MACE-MPA-0 (machine-learned potential) run on orthorhombic B2InP3 (#44) (remark: without LO-TO splitting) finished: top zone-centre optical mode = 486 cm⁻¹
PET-OMat-S (machine-learned potential) run on tetragonal O2PbSTi (#123), at 7.5 GPa (remark: without LO-TO splitting) finished: top zone-centre optical mode = 410 cm⁻¹
PBE run on Al3GaS6 (R3), +1.5% uniaxial strain along [0001] (remark: without LO-TO splitting) finished: top zone-centre optical mode = 377 cm⁻¹
PBEsol run on hcp Cu (remark: without LO-TO splitting) finished: top zone-centre optical mode = 261 cm⁻¹
PET-OMat-S+D3(BJ) (machine-learned potential) run on 2H-Se2W, (0001) in-plane biaxial strain of -3.6%, no out-of-plane cell relaxation (remark: without LO-TO splitting) finished: top zone-centre optical mode = 315 cm⁻¹; vs experiment: unstrained Se2W (P63/mmc): highest zone-centre phonon 310 cm⁻¹ (resonant Raman scattering)
PET-OMat-S (machine-learned potential) run on monoclinic Ag2TaTi (#10) (remark: without LO-TO splitting) finished: top zone-centre optical mode = 188 cm⁻¹
PBEsol+D3 run on trigonal Se, under biaxial strain of +0.8% in the (0001) plane (remark: without LO-TO splitting) finished: top zone-centre optical mode = 201 cm⁻¹; vs experiment: unstrained Se (trigonal selenium, P3121): highest zone-centre phonon 237 cm⁻¹ (single crystal, A1, Raman)
SevenNet-l3i5 (machine-learned potential) run on rhombohedral CuO6Sn2Zn (#146) (remark: without LO-TO splitting) finished: top zone-centre optical mode = 556 cm⁻¹
PET-OMAD-S (machine-learned potential) run on WMo2 (P-3m1), -1.2% uniaxial strain along [0001] (remark: without LO-TO splitting) finished: top zone-centre optical mode = 232 cm⁻¹
PBE run on Na3SI (Pm-3m), started as R32 (remark: without LO-TO splitting) finished: top zone-centre optical mode = 304 cm⁻¹
PBEsol run on trigonal HgSeTeZn (#156), (11-20) in-plane biaxial strain of +3%, no out-of-plane cell relaxation (remark: without LO-TO splitting) finished: top zone-centre optical mode = 182 cm⁻¹
PET-OMat-S (machine-learned potential) run on tetragonal P2TaV (#123) (remark: not the ground state; without LO-TO splitting) finished: top zone-centre optical mode = 345 cm⁻¹
PET-OMAD-S (machine-learned potential) run on ScAsGa4Al2N8 (I-4m2) (remark: without LO-TO splitting) finished: top zone-centre optical mode = 684 cm⁻¹
PET-OMat-S (machine-learned potential) run on cubic CFe3Hg (#221) (remark: without LO-TO splitting) finished: top zone-centre optical mode = 551 cm⁻¹
GFN1-xTB (tight binding) run on W2Zr2S5Se3 (P3m1) (remark: doubtful: it relaxed to a cell whose proportions differ from the given one's by over 8%; without LO-TO splitting) finished: top zone-centre optical mode = 377 cm⁻¹
PBEsol run on orthorhombic ordered W0.25Mo0.75 (#65), uniaxial strain ε = -4.5% along [010] (remark: without LO-TO splitting) finished: top zone-centre optical mode = 268 cm⁻¹
GFN1-xTB (tight binding) run on InGaN2 (P3m1), -1% uniaxial strain along [11-20] (remark: without LO-TO splitting) finished: top zone-centre optical mode = 467 cm⁻¹
PET-OMat-S (machine-learned potential) run on cubic Mg4N (#221) (remark: without LO-TO splitting) finished: top zone-centre optical mode = 392 cm⁻¹
SevenNet-0 (machine-learned potential) run on orthorhombic FeO4V (#65) (remark: without LO-TO splitting) finished: top zone-centre optical mode = 711 cm⁻¹
r2SCAN run on AgIn (P-6m2), +0.75% uniaxial strain along [11-20] (remark: without LO-TO splitting) finished: top zone-centre optical mode = 148 cm⁻¹
MACE-MPA-0+D3(BJ) (machine-learned potential) run on trigonal HfO8Si2Sn (#156) (remark: without LO-TO splitting) finished: top zone-centre optical mode = 1097 cm⁻¹
PBE run on orthorhombic CuOScSe (#25), in the ScCuOTe lattice (remark: without LO-TO splitting) finished: top zone-centre optical mode = 318 cm⁻¹
PET-OMAD-S (machine-learned potential) run on orthorhombic MoSi6W2 (#21), under biaxial strain of +1.2% in the (100) plane (remark: without LO-TO splitting) finished: top zone-centre optical mode = 397 cm⁻¹
PBEsol run on rhombohedral ordered KCl0.8I0.2 (#166), at 4 GPa (remark: without LO-TO splitting) finished: top zone-centre optical mode = 228 cm⁻¹
PBEsol+D3(BJ) run on RbBr (Pm-3m), +1% biaxial strain in the (001) plane (remark: without LO-TO splitting) finished: top zone-centre optical mode = 87 cm⁻¹; vs experiment: RbBr (Fm-3m): highest zone-centre phonon 88 cm⁻¹ (film, far-infrared transmission)
MACE-MPA-0 (machine-learned potential) run on Ca2TiSnO6 (Amm2) (remark: without LO-TO splitting) finished: top zone-centre optical mode = 765 cm⁻¹
r2SCAN run on rutile (O2Ti), under biaxial strain of +0.5% in the (001) plane (remark: without LO-TO splitting) finished: top zone-centre optical mode = 803 cm⁻¹; vs experiment: unstrained O2Ti (rutile, P42/mnm): highest zone-centre phonon 826 cm⁻¹ (B2g, highest Raman-active mode)
PET-OMat-S (machine-learned potential) run on rhombohedral ordered Cd0.2Zn0.8S (#160) (remark: without LO-TO splitting) finished: top zone-centre optical mode = 332 cm⁻¹
PET-OMAD-S (machine-learned potential) run on trigonal AsGa2InLi2 (#156) (remark: without LO-TO splitting) finished: top zone-centre optical mode = 241 cm⁻¹
PET-MAD-S 1.6 (machine-learned potential) run on ilmenite O3SnZn (remark: without LO-TO splitting) finished: top zone-centre optical mode = 632 cm⁻¹
SevenNet-0+D3(BJ) (machine-learned potential) run on NaTa3O8 (Pmmn) (remark: without LO-TO splitting) finished: top zone-centre optical mode = 977 cm⁻¹
PBE run on cubic GeHfO3 (#221) (remark: without LO-TO splitting) finished: top zone-centre optical mode = 603 cm⁻¹